Formula	Space group	Theory	Volume [Å^3/atom]	observed
LiCu2Si	Fm-3m, no. 225	PBEsol	11.5	volume = 12.04 Å³/atom (diffraction)